Crystal	Space group	System	Theory	Volume [A^3/atom]	observed
In2Al5P3As4	R3m	P = 4 GPa	MACE-MPA-0+D3(BJ) (machine-learned potential)	22	-
Hg4CdSe2Te3	R3m	-	r2SCAN	33	-
Nb3Co2Rh	Cm	P = 6 GPa	r2SCAN	14	-
PdCo3SiGe3	Cm	-1.6% isotropic strain within the (100) plane	r²SCAN+rVV10	13	-
Nb5Mo3	P4/mmm	-	r2SCAN	17	-
Ta6PdSn	P3	-	PET-OMAD-S (machine-learned potential)	18	-
Mg2Hg6S5Se3	P3m1	+1.2% biaxial strain in the (11-20) plane	r2SCAN	27	-
Fe6Pt5Ni	Immm	+1% isotropic strain within the (100) plane	SevenNet-0 (machine-learned potential)	14	-
Ga3As2Se	P-3m1	-	r2SCAN	19	-
Sr2Zn3Al	P-6m2	-1% isotropic strain within the (11-20) plane	PET-OMAD-S (machine-learned potential)	24	-
Ag8Li	P-3m1	under uniaxial strain of -2.25% in the [0001] direction	r2SCAN	17	-
MgScAl6	P4/mmm	+1% isotropic strain within the (001) plane	MS-B86bl	18	-
La3YIn4	P4/mmm	-	PBEsol	28	-
BaIrAlO6	P-31c	-	GAM	15	-
V3Ag	Pm-3m	-	PBEsol	14	-
Pb4SnS4Te	R3m	-	r²SCAN+rVV10	27	-
Ag2O3	Fdd2	-1% isotropic strain within the (100) plane	r2SCAN	12	unstrained Ag2O3 (Fdd2): volume = 12.36 Å³/atom (diffraction)
SrMg2Co4Si4	I-42m	at 5 GPa	r2SCAN	15	-
Rb2AuTlF6	Fm-3m	-	MACE-MPA-0 (machine-learned potential)	20	-
Al5Sb3Se3	Pmm2	-	HSE06	28	-
ordered Sn0.75Ge0.25Se	R3m	-	PET-MAD-S 1.6 (machine-learned potential)	28	-
CdZnTe2	Aem2	-	HSE06	32	-
ordered Ge0.8Si0.2C	Cm	under uniaxial strain of +1% in the [010] direction	GFN1-xTB (tight binding)	13	-
Nb3HfO8	Pmmm	-	r2SCAN	12	-
In5NAs4	I4/mmm	-	r2SCAN	21	-
BaGa2Al2O7	R32	-	PBEsol	18	-
NiSbSe4	C2/m	P = 1 GPa	r²SCAN+rVV10	22	-
MgSn4Se5	I4/m	-	MACE-MPA-0 (machine-learned potential)	27	-
Al5NPSb3	Cm	-	r2SCAN	23	-
Fe13CoIr2	P4/mmm	-	r2SCAN	12	-
Bi2O2Te	I4/mmm	-	r2SCAN	20	-
In4GaAs4Bi	R3m	-	SevenNet-0 (machine-learned potential)	30	-